calcite-type vanadium(III) borate was studied in BEEF-vdW, where its spin contribution to the V magnetic moment equals 1.63 μ_B.

monoclinic hexavanadium tridecaoxide (V6O13) [C2/m] was studied in DFT (PBE), where its spin contribution to the V magnetic moment equals 0.74 μ_B and its spin contribution to the O magnetic moment equals 0.11 μ_B.

orthorhombic Au2 V1 [Cmcm] was studied in r2SCANh, where its spin contribution to the V magnetic moment equals 2.35 μ_B.

Within rVV10, triclinic tetravanadium heptoxide (V4O7) [P-1] is found to have a spin contribution to the V magnetic moment of 1.25 μ_B.

Within revPBE, cubic Laves phase HfV2 is found to have a spin contribution to the V magnetic moment of 0.24 μ_B.

NaV2O5 [Pmmn] was studied in B3LYP, where its spin contribution to the V magnetic moment equals 0.38 μ_B.

orthorhombic VIr was studied in vdW-DF-cx, where its spin contribution to the V magnetic moment equals 0.00 μ_B.

hexagonal vanadium disilicide was studied in optB86b-vdW, where its spin contribution to the V magnetic moment equals 0.00 μ_B.

Within r2SCAN+D4, A15 V3Sn is found to have a spin contribution to the V magnetic moment of 1.47 μ_B.

Pb2(VO)3(SeO3)5 [Pnma] was studied in LAK, where its spin contribution to the V magnetic moment equals 0.73 μ_B.

V2CAs MAX phase was studied in BLYP, where its spin contribution to the V magnetic moment equals 0.00 μ_B.

Within LAK, C15 ZrV2 [Fd-3m] is found to have a spin contribution to the V magnetic moment of 1.53 μ_B.

Experiment gives VMoO5 (P4/n) an ordered moment of 0.41 μB (for V, 2 K, neutron powder diffraction). Within r2SCAN+U+rVV10, tetragonal vanadyl molybdate (VMoO5) [P4/n] is found to have a spin contribution to the V magnetic moment of 0.67 μ_B.

A15 vanadium-gallium [Pm-3n] was studied in PBE+D3, where its spin contribution to the V magnetic moment equals 0.11 μ_B.

Within PBE0, KV4O10 [Cmcm] is found to have a spin contribution to the V magnetic moment of 0.32 μ_B.

monoclinic Na1 O4 V2 [C2/c] was studied in vdW-DF2, where its spin contribution to the V magnetic moment equals 1.16 μ_B.